AuSn2 [I4/mmm]; RPBE; energy of formation -0.01 eV per atom [lab value: AuSn2 (ε, Pbca): formation enthalpy -42.43 kJ/mol (273 K)]
Hg4SeTe3 [P3m1]; SevenNet-l3i5 (machine-learned potential); energy of formation -0.17 eV per atom
ScNb2AsS4 [P-3m1]; PET-OMat-S (machine-learned potential); energy of formation -0.81 eV per atom
intermetallic NiPt [R-3m]; LDA; energy of formation -0.02 eV per atom [lab value: NiPt (P4/mmm): formation enthalpy -19 kJ/mol (298 K, calorimetry)]